PET-OMat-S (machine-learned potential) predicts that In1 La6 Sn2 (P$\bar{6}$2m, hexagonal) (remark: without LO-TO splitting) has a maximum zone-center phonon frequency (no LO-TO splitting) of 135 cm-1.
PBEsol gives the (010) surface plane of Ba3 O6 W1 (C2/m, monoclinic) (6.1 Å thick) a γ$_{surf}$ of 0.57 J m-2.
CHGNet 0.3.0 (machine-learned potential) predicts that the (100) surface plane of LuVO$_3$ perovskite (8.3 Å thick) has a γ$_{surf}$ of 0.92 J m-2.
MEAM (force field) gives the (110) surface plane of Co1 Fe1 Ni4 (Pmm2, orthorhombic) (4.0 Å thick) a γ$_{surf}$ of 1.75 J m-2.
SevenNet-l3i5 (machine-learned potential) gives Ni1 Se4 V2 (C2/m, monoclinic) a mean atomic volume of 17.3 Å³/atom. As measured, Ni1 Se4 V2 (C2/m) has a volume of 17.41 Å³/atom (diffraction).
r²SCAN gives Au1 La2 Pd3 Sb4 (P$\bar{4}$m2, tetragonal) a DOS within ~0.4 eV of E$_F$ of 0.363 states/eV per atom.
r²SCAN predicts that a neutral In-on-Se antisite in In3SbSe2 (I4/mmm) (30-atom cell, from the pure elements) has an E$_f$ of 1.37 eV.
r2SCAN+rVV10 gives the (010) surface plane of Fe1 N2 (Pnnm, orthorhombic) (4.6 Å thick) an electron work function of 4.54 eV.
PBEsol predicts that Re$_{Sc}$ in C1 Sc2 (P$\bar{3}$m1, trigonal) (sublattice concentration 1/18) has a substitution energy of 0.94 eV.
PBEsol gives Si substituting for Tl (6-fold site) in Nb2Tl5S4Cl9 (Immm) (1 in 10) (remark: doubtful) a calculated largest gap near E$_F$ of 0.605 eV.
r²SCAN predicts that Pt$_{Ni}$ in a sheet of F6 Ni1 Sn2 (sublattice concentration 1/4) has a largest single-site spin moment (m$_{max}$) of 1.755 μ_B.
SG4 predicts that the (11$\bar{2}$0) surface plane of C2 Y3 (P$\bar{3}$m1, trigonal) (3.6 Å thick) has a DOS within ~0.2 eV of E$_F$ of 0.466 states/eV per atom.
rVV10 predicts that orthorhombic MoGe$_2$ has a DOS within ~0.4 eV of E$_F$ of 0.162 states/eV per atom.
PET-OMat-S (machine-learned potential) predicts that Al12 Ti1 (Im$\bar{3}$, cubic) has a VRH shear modulus G of 31.43 GPa, a VRH-averaged elastic modulus E of 82.90 GPa, an elastic tensor component C$_{11}$ of 125.1 GPa, an elastic tensor component C$_{12}$ of 51.90 GPa, an elastic tensor component C$_{44}$ of 28.40 GPa and a Poisson's ratio (Voigt–Reuss–Hill average) of 0.319.
LDA predicts that Ga1 Mo1 O4 (I4$_1$md, tetragonal) (remark: doubtful: the moment doesn't fit the electron count, so bands are partly filled on this k-mesh) has a largest single-site spin moment (m$_{max}$) of 0.456 μ_B.
HSE06 predicts that In$_{Au}^{0}$ (site 2 of 6) in Ag1 Au12 In3 (Amm2, orthorhombic) (calculated in a cell of 32 atoms) has a DOS within ~0.4 eV of E$_F$ of 0.249 states/eV per atom.
MS-PBEl predicts that the (110) surface plane of ordered MgIn$_{0.8}$Al$_{0.2}$ (P4/mmm, tetragonal) (4.5 Å thick) (remark: doubtful) has a DOS within ~0.2 eV of E$_F$ of 0.518 states/eV per atom.
HISS predicts that an isolated sheet of S1 Sn1 (Cmc2$_1$, orthorhombic) (2-layer stack) has an ionization potential (IP) of 5.25 eV. When S1 Sn1 (Pnma) is measured, the ionisation energy is 4.71 eV (single crystal, 300 K, XPS).
mBEEF predicts that C2 Co2 Sr1 (I4/mmm, tetragonal) has a DOS within ~0.4 eV of E$_F$ of 0.275 states/eV per atom.
r²SCAN gives Si$_{P}$ in Co1 H2 K1 O5 P1 (Pmn2$_1$, orthorhombic) (sublattice concentration 1/4) (remark: doubtful) a substitution energy of 0.26 eV.
r2SCAN+rVV10 gives the (100) surface plane of Ba1 Co1 O8 Te2 (C2/m, monoclinic) (4.2 Å thick) a net magnetic moment μ of 0.08 Bohr magnetons per atom.
HSE06 gives Ca1 Ni1 Rh1 Si2 (I$\bar{4}$m2, tetragonal) a DOS within ~0.2 eV of E$_F$ of 0.430 states/eV per atom.
r²SCAN gives Vac$_{B}^{0}$ in Ag1 B1 Pd1 Pt1 (R3m, rhombohedral) (28-atom supercell, referenced to the pure elements) an E$_f$ of 0.39 eV.
PBEsol gives Si$_{Ni}^{0}$ (site 1 of 3) in Al1 Ca2 Ni4 Si3 (P$\bar{4}$m2, tetragonal) (30-atom supercell, referenced to the pure elements) an E$_f$ of 0.39 eV.